Calculated properties

With HSEsol, we obtain for TeO₃ (tellurium trioxide) [P4̄2₁c] (pressurized to 2 GPa) a calculated minimum direct energy gap of 1.853 eV. Calculations on Ta₄NbFe [C2/m] with PBEsol+DMFT yield a max. long-lived d moment (PM state) of 0.353 μB, a largest instantaneous d-shell moment m_inst of 1.794 μB and a ratio of the quasiparticle effective mass to the band mass of 1.172. With MACE-MPA-0 (machine-learned potential), we obtain for Ca₃La₆BC₂Pb₃ [C2/m] a formation energy from the elements of -0.37 eV per atom. With hybrid DFT (HSE06), we obtain for PuH₃ (plutonium trihydride) [P6₃/mmc] (remark: doubtful) a calculated energy gap of 0.77 eV. With r2SCAN+rVV10, we obtain for RuF2Cl2 [Cmmm] (on the lattice of RuF2Br2) a net magnetic moment μ of 0.40 μB per atom. Calculations on Mg₂GeO₄ (magnesium orthogermanate) [C2/m] with CAM-B3LYP yield a calculated minimum direct energy gap of 8.389 eV and a median of the energy distribution of optical transitions of 16.32 eV. In experiments on Mg2GeO4 (spinel, Fd-3m), the optical gap is 5.1 eV (film, spectroscopic ellipsometry). With DFT (LDA), we obtain for Mg₂MnCl₆ [C2/m] (↑↓↑↓ spin stacking of (010) planes) a largest atomic spin magnetic moment of 4.574 μB. Calculations on MgYNO [Pca2₁] with DFT (r2SCAN) yield a V/N of 12.9 Å³ per atom. Calculations on Fe₂NiSn [P4/mmm] with hybrid DFT (HSE06) yield a formation energy from the elements of -0.10 eV per atom. Calculations on UPdAs2 [P4/nmm] with HSE12s yield a D(E) averaged from about 0.4 eV below to about 0.4 eV above EF of 0.411 states/eV per atom and a largest atomic spin magnetic moment of 1.891 μB. In experiments on it, the ordered moment is 1.69 μB (for U, 8.7 K, neutron diffraction). Calculations on Nb₃AlN₂ [P6₃/mmc] with SevenNet-l3i5 (machine-learned potential) yield a G_Hill of 66.47 GPa, an E_Hill of 177.0 GPa, an elastic modulus C11 of 238.4 GPa, an elastic modulus C12 of 125.1 GPa, an elastic modulus C13 of 150.8 GPa and an elastic modulus C33 of 247.8 GPa. With SCAN+rVV10, we obtain for MgZnLa₂In₂ [Cmme] (remark: doubtful: it includes the strain energy of another functional's geometry) a relative energy E_rel (reference: Immm ordering) of 16.77 meV atom⁻¹. With DFT (r2SCAN), we obtain for Ru₄Al [I4/m] a V/N of 13.7 Å³ per atom. With r2SCAN+D3(BJ), we obtain for α-krypton difluoride (pressurized to 2 GPa) an average electron effective mass of 0.99 m_e. With DFT (r2SCAN), we obtain for Rb₂MgF₂I₂ [I4/mmm] a lowest optical phonon frequency at Γ (imaginary shown as negative) of -221.5 1/cm. With M06-2X, we obtain for Cs₂Sr₂AsSb [P4mm] a calculated minimum direct energy gap of 3.564 eV.